## zinc-blende gallium(III) antimonide
r²SCAN+rVV10 results
remark: without LO-TO splitting
highest optical phonon frequency at Γ: 224 cm^-1
measured: highest zone-centre phonon 225.6 cm⁻¹ (zinc blende, Raman scattering)

## γ′-Fe4C, no spin
DFT-PBE results
V/N: 10.1 A^3/atom

## CoPtCu4 [R-3m]
WC results
magnetic moment per atom: 0.30 μB per atom

## RbCl [Fm-3m], on the lattice of KCl
GW (G0W0@PBEsol) results
computed min. direct gap: 8.183 eV
measured: unstrained RbCl (NaCl type, Fm-3m): band gap 8.2 eV

## cubic palladium [No. 225]
GFN1-xTB (tight binding) results
V/N: 15.8 A^3/atom
measured: volume 14.75 Å³/atom (diffraction)

## anatase (titanium(IV) oxide), -3% biaxial strain in the (110) plane, other dimensions held
DFT-PBEsol results
lowest zone-center optical phonon frequency (negative if imaginary): 121.1 cm^-1

## monoclinic C1 Ge8 Si7 [No. 8], at 6 GPa
DFT-PBE results
mean density of states in a window of roughly ±0.4 eV centred on EF: 0.077 states/eV per atom

## trigonal Cd2 Hg2 S3 Se1 [No. 156]
DFT-PBEsol results
remark: without LO-TO splitting
highest optical phonon frequency at Γ: 286 cm^-1